## γ-VH₂ [Fm3̄m], biaxially strained by -1% in the (001) plane
GGA-PBEsol results
resistivity times mean free path, ρλ (in the basal plane): 7.239 10⁻¹⁶ Ω m²
resistivity times mean free path, ρλ (along c): 6.632 10⁻¹⁶ Ω m²
energy relative to the unstrained cell: 1.273 meV/atom
mean in-plane stress, positive in tension: -3.446 GPa

## cubic TaC, biaxially strained by +1.6% in the (001) plane
GGA-PBEsol results
resistivity times mean free path, ρλ (in the basal plane): 7.058 10⁻¹⁶ Ω m²
resistivity times mean free path, ρλ (along c): 6.983 10⁻¹⁶ Ω m²
energy relative to the unstrained cell: 14.04 meV/atom
mean in-plane stress, positive in tension: 12.45 GPa

## Au₂InSb [P6̄m2]
GGA-PBEsol results
resistivity times mean free path, ρλ (in the basal plane): 11.62 10⁻¹⁶ Ω m²
resistivity times mean free path, ρλ (along c): 15.15 10⁻¹⁶ Ω m²

## AlB2-type LuB2 [P6/mmm]
GGA-PBEsol results
resistivity times mean free path, ρλ (in the basal plane): 9.442 10⁻¹⁶ Ω m²
resistivity times mean free path, ρλ (along c): 11.47 10⁻¹⁶ Ω m²

## NbW₂ [P3̄m1], fixed W₂Mo cell
GGA-PBEsol results
resistivity times mean free path, ρλ (in the basal plane): 7.444 10⁻¹⁶ Ω m²
resistivity times mean free path, ρλ (along c): 7.575 10⁻¹⁶ Ω m²

## Ru₂TaTi [P4/mmm]
r²SCAN results
resistivity times mean free path, ρλ (in the basal plane): 11.36 10⁻¹⁶ Ω m²
resistivity times mean free path, ρλ (along c): 9.770 10⁻¹⁶ Ω m²

## cubic LaH₂, biaxially strained by -1% in the (001) plane
r²SCAN results
resistivity times mean free path, ρλ (in the basal plane): 16.98 10⁻¹⁶ Ω m²
resistivity times mean free path, ρλ (along c): 17.67 10⁻¹⁶ Ω m²
energy relative to the unstrained cell: 0.896 meV/atom
mean in-plane stress, positive in tension: -0.948 GPa

## WC-type MoP
GGA-PBEsol results
resistivity times mean free path, ρλ (in the basal plane): 12.31 10⁻¹⁶ Ω m²
resistivity times mean free path, ρλ (along c): 8.870 10⁻¹⁶ Ω m²

## Cu, -2.25% equibiaxial strain in (001), other strain components zero
DFT-LDA results
resistivity times mean free path, ρλ (in the basal plane): 6.116 10⁻¹⁶ Ω m²
resistivity times mean free path, ρλ (along c): 6.064 10⁻¹⁶ Ω m²
energy relative to the unstrained cell: 17.16 meV/atom
mean in-plane stress, positive in tension: -11.97 GPa

## ZrIn [P4/nmm]
GGA-PBEsol results
resistivity times mean free path, ρλ (in the basal plane): 8.077 10⁻¹⁶ Ω m²
resistivity times mean free path, ρλ (along c): 11.85 10⁻¹⁶ Ω m²

## RuCoNiAl3 [P4mm]
GGA-PBEsol results
resistivity times mean free path, ρλ (in the basal plane): 12.89 10⁻¹⁶ Ω m²
resistivity times mean free path, ρλ (along c): 25.81 10⁻¹⁶ Ω m²
Poisson's ratio (Hill average): 0.256
longitudinal speed of sound in a polycrystal: 7.053 km/s
transverse speed of sound in a polycrystal: 4.038 km/s
elastic Debye temperature: 581.5 K

## Al [Fm-3m], +1.5% biaxial strain in the (001) plane
PBE+D4 results
resistivity times mean free path, ρλ (in the basal plane): 4.977 10⁻¹⁶ Ω m²
resistivity times mean free path, ρλ (along c): 5.183 10⁻¹⁶ Ω m²

## VTaN [P3m1], fixed TaVC cell
r²SCAN results
resistivity times mean free path, ρλ (in the basal plane): 10.08 10⁻¹⁶ Ω m²
resistivity times mean free path, ρλ (along c): 9.296 10⁻¹⁶ Ω m²

## AlB2-type ScB₂
GGA-PBEsol results
resistivity times mean free path, ρλ (in the basal plane): 9.112 10⁻¹⁶ Ω m²
resistivity times mean free path, ρλ (along c): 10.88 10⁻¹⁶ Ω m²

## hexagonal close-packed Ti, biaxially strained by -1.6% in the (0001) plane
r²SCAN results
resistivity times mean free path, ρλ (in the basal plane): 13.70 10⁻¹⁶ Ω m²
resistivity times mean free path, ρλ (along c): 10.30 10⁻¹⁶ Ω m²
energy relative to the unstrained cell: 6.472 meV/atom
mean in-plane stress, positive in tension: -3.737 GPa

## face-centered tetragonal In, under 1 GPa
WC results
resistivity times mean free path, ρλ (in the basal plane): 6.686 10⁻¹⁶ Ω m²
resistivity times mean free path, ρλ (along c): 7.499 10⁻¹⁶ Ω m²

## Li [Im-3m], -3% biaxial strain in the (001) plane
GGA-PBEsol results
resistivity times mean free path, ρλ (in the basal plane): 9.384 10⁻¹⁶ Ω m²
resistivity times mean free path, ρλ (along c): 9.377 10⁻¹⁶ Ω m²
energy relative to the unstrained cell: 0.088 meV/atom
mean in-plane stress, positive in tension: -0.058 GPa

## hcp Hf, under 2 GPa
GGA-PBEsol results
resistivity times mean free path, ρλ (in the basal plane): 15.09 10⁻¹⁶ Ω m²
resistivity times mean free path, ρλ (along c): 11.13 10⁻¹⁶ Ω m²

## NiAs-type IrSn [P63/mmc], +1.6% biaxial strain in the (0001) plane
GGA-PBEsol results
resistivity times mean free path, ρλ (in the basal plane): 9.937 10⁻¹⁶ Ω m²
resistivity times mean free path, ρλ (along c): 13.48 10⁻¹⁶ Ω m²
energy relative to the unstrained cell: 7.334 meV/atom
mean in-plane stress, positive in tension: 3.652 GPa

## SrSi₂ [R3̄m]
r²SCAN results
resistivity times mean free path, ρλ (in the basal plane): 65.59 10⁻¹⁶ Ω m²
resistivity times mean free path, ρλ (along c): 56.56 10⁻¹⁶ Ω m²
Poisson's ratio (Hill average): 0.199
longitudinal speed of sound in a polycrystal: 6.166 km/s
transverse speed of sound in a polycrystal: 3.781 km/s
elastic Debye temperature: 425.5 K
measured: SrSi2 (P4332): Debye temperature 380 K (polycrystal, from elastic constants, quoted from Hashimoto et al.)

## rock-salt ScS, +2.4% uniaxial deformation along [001]
GGA-PBEsol results
resistivity times mean free path, ρλ (in the basal plane): 8.367 10⁻¹⁶ Ω m²
resistivity times mean free path, ρλ (along c): 8.839 10⁻¹⁶ Ω m²
energy relative to the unstrained cell: 6.988 meV/atom
uniaxial stress, positive in tension: 5.330 GPa

## CsCl-type RuSc, biaxially strained by -1% in the (001) plane
GGA-PBEsol results
resistivity times mean free path, ρλ (in the basal plane): 6.176 10⁻¹⁶ Ω m²
resistivity times mean free path, ρλ (along c): 6.314 10⁻¹⁶ Ω m²
energy relative to the unstrained cell: 2.643 meV/atom
mean in-plane stress, positive in tension: -2.801 GPa

## TiCuAl [I4mm]
r²SCAN results
resistivity times mean free path, ρλ (in the basal plane): 14.32 10⁻¹⁶ Ω m²
resistivity times mean free path, ρλ (along c): 9.955 10⁻¹⁶ Ω m²

## NbZrN [P3m1], fixed ZrWN cell
GGA-PBEsol results
resistivity times mean free path, ρλ (in the basal plane): 24.07 10⁻¹⁶ Ω m²
resistivity times mean free path, ρλ (along c): 19.36 10⁻¹⁶ Ω m²

## Ba-I, ε = +2.4% along [111], all other strain components zero
r²SCAN results
resistivity times mean free path, ρλ (in the basal plane): 27.45 10⁻¹⁶ Ω m²
resistivity times mean free path, ρλ (along c): 25.24 10⁻¹⁶ Ω m²
energy relative to the unstrained cell: 2.404 meV/atom
uniaxial stress, positive in tension: 0.471 GPa

## D022-Ga₃Ti [I4/mmm]
GGA-PBEsol results
resistivity times mean free path, ρλ (in the basal plane): 13.78 10⁻¹⁶ Ω m²
resistivity times mean free path, ρλ (along c): 15.18 10⁻¹⁶ Ω m²

## full-Heusler Pd₂LiGe, ε = -3% along [001], all other strain components zero
r²SCAN results
resistivity times mean free path, ρλ (in the basal plane): 7.467 10⁻¹⁶ Ω m²
resistivity times mean free path, ρλ (along c): 8.146 10⁻¹⁶ Ω m²

## hcp Cd, +1.6% uniaxial deformation along [0001]
GGA-PBEsol results
resistivity times mean free path, ρλ (in the basal plane): 12.12 10⁻¹⁶ Ω m²
resistivity times mean free path, ρλ (along c): 11.89 10⁻¹⁶ Ω m²

## white tin (Sn), under 3 GPa
GGA-PBEsol results
resistivity times mean free path, ρλ (in the basal plane): 7.640 10⁻¹⁶ Ω m²
resistivity times mean free path, ρλ (along c): 8.876 10⁻¹⁶ Ω m²

## hcp Y, under 3 GPa
BLYP results
resistivity times mean free path, ρλ (in the basal plane): 12.42 10⁻¹⁶ Ω m²
resistivity times mean free path, ρλ (along c): 5.528 10⁻¹⁶ Ω m²

## Ga₂CuIr [P4/mmm]
r²SCAN results
resistivity times mean free path, ρλ (in the basal plane): 20.57 10⁻¹⁶ Ω m²
resistivity times mean free path, ρλ (along c): 9.155 10⁻¹⁶ Ω m²

## MoWC [I4̄m2]
r²SCAN results
resistivity times mean free path, ρλ (in the basal plane): 12.35 10⁻¹⁶ Ω m²
resistivity times mean free path, ρλ (along c): 12.89 10⁻¹⁶ Ω m²
Poisson's ratio (Hill average): 0.251
longitudinal speed of sound in a polycrystal: 6.562 km/s
transverse speed of sound in a polycrystal: 3.784 km/s
elastic Debye temperature: 542.0 K